Simulation summary

Task: estimate the r²SCAN result for Zr2CaPbO6 (space group P4/mmm, tetragonal).
Answer: V/N 14.1 Å^3/atom

Q: What does PET-OMat-S (machine-learned potential) give for AlGa2InSb4 (space group Pmm2, orthorhombic)?
A: The ΘD (elastic) is 228.6 K.

Q: What does GGA-PBEsol give for NbNaO3 (space group Amm2, orthorhombic) (uniaxial strain ε = -3% along [010])?
A: The E_strained − E_unstrained is 7.071 meV atom⁻¹ and the stress along the uniaxial loading direction (positive for tension) is -6.144 GPa.

Task: estimate the optB86b-vdW result for NbTaLi8K2O10 (space group P1, triclinic) ((010) biaxial strain, ε = -0.8%).
Answer: reciprocal of the direction-averaged inverse hole effective mass 2.063 m_e

Q: What does GGA-PBEsol give for B5NP4 (space group Cm, monoclinic) (uniaxial strain ε = -3% along [010])?
A: The reciprocal of the direction-averaged inverse hole effective mass is 0.288 m_e, the E_strained − E_unstrained is 12.44 meV atom⁻¹ and the stress along the uniaxial loading direction (positive for tension) is -13.03 GPa.

Q: What does PBE+U give for Ni2SO6 (space group P4_2/mnm, tetragonal)?
A: The V/N is 9.4 Å^3/atom.

Q: What does LDA give for Te3MoO12 (space group Im-3m, cubic)?
A: The electron band mass is 0.34 m_e.

Q: What does non-SCC DFTB (tight binding) give for 4H-SiC (space group P6_3mc, hexagonal) (uniaxial strain ε = +2.4% along [1-100]) (remark: without LO-TO splitting)?
A: The highest phonon wavenumber at q = 0 (without LO–TO splitting) is 790 cm-1.
When unstrained SiC (3C (zinc blende), F-43m) is measured, the highest zone-centre phonon is 797.5 cm⁻¹ (292 K, FTIR reflectance).

Q: What does GGA-PBEsol give for Cd3ZnS4 (space group Cm, monoclinic) (uniaxial strain ε = +1% along [001])?
A: The a is 14.92 Å, the b lattice parameter is 4.001 Å, the length of lattice vector c is 7.060 Å, the ρ is 4.741 g/cm^3, the mean nearest-neighbour (NN) spacing is 2.423 Å and the minimum first-shell distance around S is 2.345 Å.

Q: What does MACE-MPA-0 (machine-learned potential) give for InScN2 (space group R-3m, rhombohedral) ((0001) biaxial strain, ε = -1%)?
A: The E_strained − E_unstrained is 3.182 meV atom⁻¹ and the average in-plane stress (tensile positive) is -4.214 GPa.

Q: What does MACE-MPA-0 (machine-learned potential) give for Rb2Zn3N2Te (space group P6/mmm)?
A: The softest optical mode frequency at q = 0 (negative if unstable) is -40.99 cm-1.

Task: estimate the r²SCAN result for AgZr3 (space group Pm-3m, cubic) ((001) biaxial strain, ε = -0.5%).
Answer: V/N 21.2 Å^3/atom
When unstrained AgZr3 (P4/mmm) is measured, the volume is 20.78 Å³/atom (diffraction).

Q: What does GGA-PBE give for Co6NbTa (space group P4/mmm, tetragonal) (under 16 GPa)?
A: The V/N is 11.4 Å^3/atom.

Q: What does rev-vdW-DF2 give for CdCl2 (space group R-3m, rhombohedral) (+1.5% equibiaxial strain in (0001), other strain components zero)?
A: The softest optical mode frequency at q = 0 (negative if unstable) is 123.8 cm-1.

Q: What does HSE06@PBE give for a sheet of MoSe2?
A: The theoretical Eg (direct) is 2.143 eV.

Q: What does SevenNet-0 (machine-learned potential) give for ZrZn3 (space group Pm-3m)?
A: The V/N is 16.8 Å^3/atom.

Task: estimate the MACE-MPA-0 (machine-learned potential) result for Mn3AsC (space group Pm-3m, cubic) (remark: not the ground state).
Answer: polycrystalline longitudinal sound velocity 4.721 km s⁻¹, polycrystalline shear wave velocity 2.917 km s⁻¹ and ΘD (elastic) 417.4 K

Q: What does Stillinger-Weber (force field) give for Hg3S2Te (space group P3m1, trigonal) (at the lattice parameters of Cd3S2Te)?
A: The polycrystalline shear modulus in the Voigt-Reuss-Hill approximation is 17.59 GPa, the Young's modulus (Voigt–Reuss–Hill average) is 47.75 GPa, the single-crystal elastic constant C11 is 77.14 GPa, the single-crystal elastic constant C12 is 43.20 GPa, the single-crystal elastic constant C13 is 42.96 GPa and the single-crystal elastic constant C33 is 90.11 GPa.

Q: What does PET-MAD-S 1.6 (machine-learned potential) give for Al3As2Sb (space group P3m1, trigonal) (uniaxial strain ε = -1.5% along [0001])?
A: The E_strained − E_unstrained is 2.047 meV atom⁻¹ and the stress along the uniaxial loading direction (positive for tension) is -1.726 GPa.

Q: What does r²SCAN give for a sheet of SnBi2Te4?
A: The electron affinity is 4.21 eV.

Q: What does PBE+rVV10L give for a sheet of In5GaSe6 (+2% biaxial strain in its plane)?
A: The electron affinity is 4.50 eV.

Q: What does GGA-PBEsol give for SrFe2ZrO6 (space group P4/mmm) (at 16 GPa)?
A: The V/N is 9.5 Å^3/atom.

Task: estimate the rev-vdW-DF2 result for ReTe2 (space group Pa-3).
Answer: average DOS within approximately ±0.4 eV of the Fermi level 1.024 states/eV per atom and energy relative to the R3m phase 35.94 meV atom⁻¹

Task: estimate the PBE+D4 result for CuAgCl2 (space group P-4m2) (remark: without LO-TO splitting).
Answer: highest phonon wavenumber at q = 0 (without LO–TO splitting) 235 cm-1

Q: What does AM05 give for ZrHfO4 (space group R-3m, rhombohedral) (under 3 GPa)?
A: The V/N is 10.7 Å^3/atom.

Q: What does GGA-PBE give for Ti3ZrNb2N6 (space group P3m1) (at 8 GPa)?
A: The average DOS within approximately ±0.4 eV of the Fermi level is 0.425 states/eV per atom.

Q: What does HSE give for a sheet of MnI2?
A: The electron affinity is 2.98 eV.

Task: estimate the GGA-PBEsol result for Ba2SbTaO6 (space group Fm-3m, cubic) (under 5 GPa).
Answer: theoretical bandgap 1.41 eV

Task: estimate the PBE+D3(BJ) result for MoWS4 (space group C2/m, monoclinic).
Answer: minimum first-shell distance around W 2.400 Å and largest W–ligand distance in the first coordination shell 2.405 Å

Task: estimate the PET-OMat-S (machine-learned potential) result for TaSiC2 (space group P3m1) (P3m1 order with 12% unlike pairs).
Answer: V/N 12.4 Å^3/atom

Task: estimate the GGA-PBEsol result for Li2NaF3 (space group I4/mmm, tetragonal) (uniaxial strain ε = +2% along [001]).
Answer: reciprocal of the direction-averaged inverse hole effective mass 2.318 m_e

Task: estimate the GGA-PBEsol result for Cd2Au3 (space group C2/m, monoclinic) (uniaxial strain ε = -0.5% along [010]).
Answer: V/N 17.9 Å^3/atom